Calculated properties

| Compound | Space group | Case | experimental value | Method | Remark | Result |
|---|---|---|---|---|---|---|
| magnesium orthogermanate | Imma | - | Mg2GeO4 (spinel, Fd-3m): optical gap 5.1 eV (film, spectroscopic ellipsometry) | DD-RSH-CAM with spin-orbit coupling | - | calculated band gap 6.91 eV |
| BaZnGeS4 | I222 | - | - | PBEsol ΔSCF, scaled to measurement | - | estimated energy of Ce³⁺'s lowest 4f-5d absorption 3.34 eV |
| Lu5Si3N | P63/mcm | (10-11) face | - | r2SCAN meta-GGA | - | surface energy 1.51 J/m² |
| ScCuIn2 | Cmcm | - | - | r2SCAN meta-GGA | - | formation energy -0.33 eV per atom |
| potassium tetraselenoantimonate | R3c | - | - | r2SCAN meta-GGA | - | formation energy -1.03 eV per atom |
| Ca2Cu2Si | C2/c | - | - | r2SCAN meta-GGA | - | formation energy -0.33 eV per atom |
| Be16Ge15BiAs32 | P-4 | - | - | r²SCANh | - | formation energy -0.23 eV per atom |
| Sm2GaTe | R-3m | neutral V_Ga center | - | r2SCAN meta-GGA | 4f moments left out | change of the net moment by a vacancy 0.00 μB |
| ordered Sn0.25Ge0.75O2 | Immm | Ga_Sn center | - | the study of a defect (r²SCAN, against HSE06's band edges, with one trapped carrier's self-interaction removed) | - | defect's formation energy in mid-gap, under the growth that favours it 0.42 eV |
| R-niobium pentoxide | - | - | Nb2O5 (phase not stated): formation enthalpy -1901.6 kJ/mol (298 K) | HSE06 hybrid DFT | - | formation energy -2.75 eV per atom |
| copper(II) selenide | Cmcm | - | formation enthalpy -36.8 kJ/mol, or -0.1907 eV/atom (β, 298 K) | DFT (PBEsol) | - | formation energy -0.11 eV per atom |
| Ba2In7Ge | P-4m2 | - | - | r2SCAN meta-GGA | - | formation energy -0.47 eV per atom |
| Sc2TlP | R-3m | - | - | HSE06 hybrid DFT | - | net magnetic moment 0.00 μB per atom |
| ScU4N5 | R-3m | - | - | r2SCAN meta-GGA | - | net magnetic moment 0.00 μB per atom |
| Hg2MoO3(SeO3) | Pbcm | (010) face | - | r2SCAN meta-GGA | - | surface energy 0.38 J/m² |
| Mo4O11 | Pc | (001) surface | - | r²SCAN+U | - | adsorption energy of H on an anion -0.61 eV |
| NaSr3NbO6 | R-3c | (11-20) face | - | band alignment in G0W0 (on r²SCAN's bands) | - | ionisation energy by G0W0 at the most stable face 5.07 eV; electron affinity by G0W0 -0.52 eV |
| Y3HfO6 | P21/m | - | - | DFT (PBEsol) | - | shear modulus 49 GPa; Young's modulus 133 GPa |
| Mn3Fe | P1 | (010) face | - | r2SCAN meta-GGA | - | surface energy 1.96 J/m² |
| CaMnB2O5 | P21/c | - | - | r²SCAN+U | - | shear modulus 45 GPa; Young's modulus 118 GPa |
| Mn5Fe | Cmmm | (010) surface | - | r2SCAN meta-GGA | - | adsorption energy of whole H2O in r2SCAN -0.45 eV |
| HfV2O6 | Pbcn | - | - | r²SCANh | - | calculated least direct gap 1.47 eV; calculated band gap with spin-orbit coupling 1.47 eV; density 6.86 g/cm³; energy above competing phases 14 meV/atom |
| CuAl5Te8 | P-42m | - | - | HSE06+D3 | - | formation energy -0.46 eV per atom |
| In7GaTe4Se16 | I-4 | - | - | r²SCAN+rVV10 | - | shear modulus 19 GPa; Young's modulus 45 GPa |
| neptunium disilicide | I41/amd | - | - | r2SCAN meta-GGA | - | volume 19.0 Å³ per atom |
| Fe7Ga3 | C2/m | (11-2) face | - | r2SCAN meta-GGA | - | work function 4.67 eV |
| NbNi31 | I4/mmm | - | - | r2SCAN meta-GGA | - | volume 10.7 Å³ per atom |
| Au5Hg8 | I-43m | (321) face | - | r2SCAN meta-GGA | perhaps lowered by a distortion | surface energy 0.25 J/m² |
| NbRuB | Cmcm | (010) face | - | r2SCAN meta-GGA | on (010), next to Ru | barrier to splitting adsorbed H2O in r2SCAN 0.65 eV; transition-state energy for splitting H2O in r2SCAN -0.257 eV; energy of H2O's fragments side by side in r2SCAN -1.71 eV |
| SrZr5O11 | P21/c | (001) face | - | r2SCAN meta-GGA | - | surface energy 1.17 J/m² |
| Sc2Hf3N4 | P-3m1 | (10-12) face | - | r2SCAN meta-GGA | - | surface energy 1.95 J/m² |
| Mn8Ni9Al18Bi | C2/m | (11-1) face | - | r2SCAN meta-GGA | - | surface energy 1.26 J/m² |